Computed values

r2SCAN, harmonic run on LiTa₃B₈ (space group P6/mmm), element: Li finished: lowest optical phonon at Γ (negative if imaginary) by r2SCAN = 78 cm⁻¹, highest phonon at Γ without the LO shift by r2SCAN = 866 cm⁻¹, lowest phonon among the waves that double the cell (negative if imaginary) by r2SCAN = 24 cm⁻¹, most imaginary phonon (negative, or 0 if there is none) by r2SCAN = 0 cm⁻¹, top of the phonon spectrum by r2SCAN = 873 cm⁻¹, mean phonon frequency by r2SCAN = 485 cm⁻¹
r2SCAN, harmonic run on Ta4SiC2 (space group Cmcm), element: Ta finished: lowest optical phonon at Γ (negative if imaginary) by r2SCAN = 55 cm⁻¹, highest phonon at Γ without the LO shift by r2SCAN = 698 cm⁻¹, lowest phonon among the waves that double the cell (negative if imaginary) by r2SCAN = 38 cm⁻¹, most imaginary phonon (negative, or 0 if there is none) by r2SCAN = 0 cm⁻¹, top of the phonon spectrum by r2SCAN = 698 cm⁻¹, mean phonon frequency by r2SCAN = 310 cm⁻¹
r2SCAN, harmonic run on Cd₃InAlO₆ (space group R3m) finished: lowest optical phonon at Γ (negative if imaginary) by r2SCAN = 26 cm⁻¹, highest phonon at Γ without the LO shift by r2SCAN = 717 cm⁻¹, lowest phonon among the waves that double the cell (negative if imaginary) by r2SCAN = 15 cm⁻¹, most imaginary phonon (negative, or 0 if there is none) by r2SCAN = 0 cm⁻¹, top of the phonon spectrum by r2SCAN = 767 cm⁻¹, mean phonon frequency by r2SCAN = 318 cm⁻¹
r2SCAN, harmonic run on palmierite-type Ba₃V₂O₈ finished: lowest optical phonon at Γ (negative if imaginary) by r2SCAN = 41 cm⁻¹, highest phonon at Γ without the LO shift by r2SCAN = 872 cm⁻¹, lowest phonon among the waves that double the cell (negative if imaginary) by r2SCAN = 29 cm⁻¹, most imaginary phonon (negative, or 0 if there is none) by r2SCAN = 0 cm⁻¹, top of the phonon spectrum by r2SCAN = 935 cm⁻¹, mean phonon frequency by r2SCAN = 331 cm⁻¹
r2SCAN, harmonic run on HfVSi (space group I4/mmm) finished: lowest optical phonon at Γ (negative if imaginary) by r2SCAN = 117 cm⁻¹, highest phonon at Γ without the LO shift by r2SCAN = 382 cm⁻¹, lowest phonon among the waves that double the cell (negative if imaginary) by r2SCAN = 75 cm⁻¹, most imaginary phonon (negative, or 0 if there is none) by r2SCAN = 0 cm⁻¹, top of the phonon spectrum by r2SCAN = 393 cm⁻¹, mean phonon frequency by r2SCAN = 239 cm⁻¹
r2SCAN, harmonic run on ordered MgSe₀.₅S₀.₅ (space group Pna2₁) finished: lowest optical phonon at Γ (negative if imaginary) by r2SCAN = 67 cm⁻¹, highest phonon at Γ without the LO shift by r2SCAN = 347 cm⁻¹, lowest phonon among the waves that double the cell (negative if imaginary) by r2SCAN = 50 cm⁻¹, most imaginary phonon (negative, or 0 if there is none) by r2SCAN = 0 cm⁻¹, top of the phonon spectrum by r2SCAN = 401 cm⁻¹, mean phonon frequency by r2SCAN = 219 cm⁻¹
r2SCAN, harmonic run on K2NiF4-type Ba₂ZrO₄ finished: lowest optical phonon at Γ (negative if imaginary) by r2SCAN = 83 cm⁻¹, highest phonon at Γ without the LO shift by r2SCAN = 533 cm⁻¹, lowest phonon among the waves that double the cell (negative if imaginary) by r2SCAN = 46 cm⁻¹, most imaginary phonon (negative, or 0 if there is none) by r2SCAN = 0 cm⁻¹, top of the phonon spectrum by r2SCAN = 777 cm⁻¹, mean phonon frequency by r2SCAN = 252 cm⁻¹
r2SCAN, harmonic run on brannerite-type ZnV₂O₆ finished: lowest optical phonon at Γ (negative if imaginary) by r2SCAN = 74 cm⁻¹, highest phonon at Γ without the LO shift by r2SCAN = 950 cm⁻¹, lowest phonon among the waves that double the cell (negative if imaginary) by r2SCAN = 34 cm⁻¹, most imaginary phonon (negative, or 0 if there is none) by r2SCAN = 0 cm⁻¹, top of the phonon spectrum by r2SCAN = 987 cm⁻¹, mean phonon frequency by r2SCAN = 398 cm⁻¹; vs measured: highest zone-centre phonon = 914 cm⁻¹ (powder, Raman)